With r2SCAN+rVV10, we obtain for cubic barium difluoride [#225] ((111) plane strained biaxially by -3%) a V/N of 18.8 Å³/atom. Experimentally, unstrained BaF2 (Fm-3m) has a volume of 19.86 Å³/atom (diffraction).
With DFT (r2SCAN), we obtain for half-Heusler HfPdSn a V/N of 21.1 Å³/atom. Experiment gives it a volume of 20.83 Å³/atom (diffraction).
With DFT-PBEsol, we obtain for WMoNSi [#25] a bulk modulus K of 270 GPa.
Calculations on A15 V3Sn with DFT-PBEsol (remark: without LO-TO splitting) yield a maximum zone-center phonon frequency (no LO-TO splitting) of 264 cm^-1.
With DFT-PBEsol, we obtain for NiCu2 [#71] a v_t (polycrystal) of 2.756 km/s and a θ_D^el of 414.2 K.
Calculations on LiGa3 [#221] with rSCAN yield a calculated electronic band gap of 0.00 eV.
Calculations on ScAuGe [P63mc] with DFT-PBE yield a V/N of 19.0 Å³/atom. Measurements on ScAuGe (P63mc) find a volume of 18.34 Å³/atom (diffraction).
Calculations on γ-titanium monoaluminide (pressure: 20 GPa) with DFT-PBEsol (remark: without LO-TO splitting) yield a maximum zone-center phonon frequency (no LO-TO splitting) of 390 cm^-1.
With DFT-PBE, we obtain for ScAlN2 [#123] (under uniaxial strain of +1.2% in the [110] direction) a calculated min. direct gap of 0.721 eV.
With DFT-PBEsol, we obtain for InBN2 [#115] ((110) plane strained biaxially by -1%) a G_H of 114.4 GPa, a Hill-averaged Young's modulus of 294.4 GPa, a strain energy E_s of 2.408 meV/atom, a mean biaxial stress (tension positive) of -3.748 GPa and a Hill-averaged Poisson ratio of 0.286.
With DFT-PBEsol, we obtain for zircon-type yttrium orthoarsenate a directional harmonic mean hole mass ⟨1/m_h*⟩⁻¹ of 2.796 mₑ.
Calculations on half-Heusler lithium zinc arsenide [#216] with PET-OMat-S+D3(BJ) (machine-learned potential) yield a V/N of 16.7 Å³/atom.
With DFT-PBEsol, we obtain for TiSiC2 [#115] ((110) plane strained biaxially by -1%) an a-axis length of 3.183 angstrom, a lattice constant c of 4.560 angstrom, a volumetric mass density of 3.596 g/cm³, an average nearest-neighbor distance of 1.932 angstrom, a minimum distance from Si to its nearest neighbors of 1.905 angstrom and a maximum first-shell bond length around silicon of 1.905 angstrom.
With GW (G0W0@PBE), we obtain for diamond (carbon) (pressure: 20 GPa) a calculated electronic band gap of 5.64 eV. Measurements on C (diamond, Fd-3m) at ambient pressure find a band gap of 5.6 eV (300 K).
Calculations on LiCoSe2 [#166] with PET-OMAD-S (machine-learned potential) yield an elastic constant C44 of 20.55 GPa, a Hill-averaged Poisson ratio of 0.272, a speed of sound (longitudinal, polycrystalline) of 4.190 km/s, a v_t (polycrystal) of 2.345 km/s and a θ_D^el of 307.3 K.
With DFT-PBEsol, we obtain for rock-salt lead monosulfide (+3% biaxial strain parallel to (111), zero out-of-plane strain) (remark: doubtful: the gap is so narrow that the bands may be inverted) a directional harmonic mean hole mass ⟨1/m_h*⟩⁻¹ of 0.138 mₑ. In the lab, unstrained PbS (Fm-3m) shows a hole mass of 0.1 m_e.